DFT results

Crystal  Space group  System  observed  Method  Remark  Result
triclinic Mg2Zn2Si4P3N5  P1, No. 1  under uniaxial strain of +1% in the [100] direction  -  PBE  -  calculated band gap 1.9 eV
orthorhombic Ag2GeS3  Cmc2_1, No. 36  -  smallest direct gap 2.13 eV (powder, UV-vis diffuse reflectance)  rSCAN  -  calculated smallest direct gap 1.085 eV
orthorhombic GaAlNP  Pmm2, No. 25  under uniaxial strain of +0.75% in the [100] direction  -  PBE  doubtful  density of states within about 0.2 eV of the Fermi level 0.033 states/eV per atom
monoclinic scandium aluminum gallium nitride (Sc2AlGa3N6)  Cm, No. 8  -  -  MACE-MPA-0 (machine-learned potential)  -  shear modulus (Hill average) 85.20 GPa; Young's modulus (Hill average) 217.8 GPa; Poisson's ratio (Hill average) 0.279; longitudinal speed of sound in a polycrystal 7.263 km/s; transverse speed of sound in a polycrystal 4.025 km/s; elastic Debye temperature 604.1 K
hexagonal Au-Ag compound AuAg  P-6m2, No. 187  -  -  PBE  -  volume 18 Å³/atom
anatase titanium dioxide  I4_1/amd, No. 141  under uniaxial strain of -2.25% in the [001] direction  unstrained TiO2 (anatase, I41/amd): band gap 3.2 eV (bulk)  HSE06  -  calculated band gap 3.4 eV
orthorhombic Co-Pd compound Co3Pd  Pmm2, No. 25  -  -  WC  -  density of states within about 0.2 eV of the Fermi level 0.774 states/eV per atom; mean Fermi velocity 3.226 10⁵ m/s; spin polarisation near the Fermi level -62.15 %; largest spin moment on one atom 1.755 μB
α-magnesium chloride  R-3m, No. 166  +3% biaxial (0001) strain at constant perpendicular cell length  -  PBE+D3(BJ)  -  mean distance to the nearest neighbour 2.534 Å; shortest distance from Cl to its first shell of neighbours 2.534 Å; longest distance from Cl to its first shell of neighbours 2.534 Å
monoclinic sodium ruthenium iridium oxide (Na4RuIrO6)  C2, No. 5  under 6 GPa  -  PBEsol  -  lattice constant a 5.347 Å; lattice constant b 9.254 Å; lattice constant c 5.461 Å; density 6.267 g/cm³; mean distance to the nearest neighbour 2.081 Å; shortest distance from Ir to its first shell of neighbours 2.030 Å
tin diselenide  -  two-dimensional (2D) nanosheet, in the unit cell of SnS2  -  PBE0@PBE  -  electron affinity 4.5 eV
Sc2Ni2SnS  R3m  -1% biaxial strain in the (0001) plane  -  PBEsol  -  energy relative to the unstrained cell 2.345 meV/atom; mean in-plane stress, positive in tension -2.099 GPa
monoclinic Ag-Ni-Sn compound Ag2Ni3Sn2  C2/m, No. 12  biaxial ε∥ = -1.2%, (001) plane  -  PBEsol  -  longest distance from Ni to its first shell of neighbours 2.716 Å; strain normal to the (001) plane 1.516 %
orthorhombic Ba-In-Al-Pb compound Ba10InAl10Pb  Pmm2, No. 25  -  -  MACE-MPA-0 (machine-learned potential)  -  formation energy -0.3 eV/atom
SrHfBi2Sb4  P4/mmm  at 4 GPa  -  PBE  doubtful: the k-mesh, or the interpolation on it, may be too coarse  density of states at the Fermi level 0.735 states/eV per atom
Zr2TiN3  I4/mmm  -  -  PBEsol  -  density 6.787 g/cm³; mean distance to the nearest neighbour 2.172 Å; lattice constant a 3.159 Å; lattice constant c 13.36 Å; mean distance from the Zr site to its 6 nearest neighbours 2.238 Å
WS2  P63/mmc  -3% biaxial strain in the (0001) plane  WS2 (P63/mmc): smallest direct gap 1.97 eV (roughly, as the A exciton's energy, at an unstated temperature, by spectroscopic ellipsometry, on exfoliated multilayer flakes)  PBE0  -  calculated smallest direct gap 3.574 eV
tetragonal ordered Ba0.5Sr0.5F2  P4/nmm, No. 129  biaxial ε∥ = -0.5%, (001) plane  -  PBEsol  -  energy relative to the unstrained cell 0.504 meV/atom; mean in-plane stress, positive in tension -0.573 GPa
K2NaAlF6  Fm-3m  -  highest zone-centre phonon 590 cm⁻¹ (infrared band)  PBEsol  without LO-TO splitting  highest zone-center phonon 574 cm-1
monoclinic ordered Pt2Ge0.25Si0.75  P2/m, No. 10  -  -  PBEsol  -  shortest distance from Si to its first shell of neighbours 2.435 Å; longest distance from Si to its first shell of neighbours 2.479 Å
zinc-blende indium nitride  -  biaxial ε∥ = -2.4%, (001) plane  unstrained InN (P63mc): volume 15.39 Å³/atom (diffraction)  PBE  -  volume 16 Å³/atom
cubic AsTe  F-43m, No. 216  -  -  PET-OMAD-S (machine-learned potential)  -  energy relative to the rocksalt structure 499.6 meV/atom
tetragonal lanthanum yttrium aluminum oxide (LaYAl2O6)  I-42m, No. 121  biaxial ε∥ = +3%, (001) plane  -  PBE  doubtful  hole mass (harmonic mean over directions) 2.117 m_e
tetragonal SnTi2N2O  I4mm, No. 107  -  -  LAK  doubtful: it includes the strain energy of another functional's geometry  formation energy -1.3 eV/atom
B1 gallium nitride  -  -  -  SCAN  -  energy relative to the wurtzite structure 467.8 meV/atom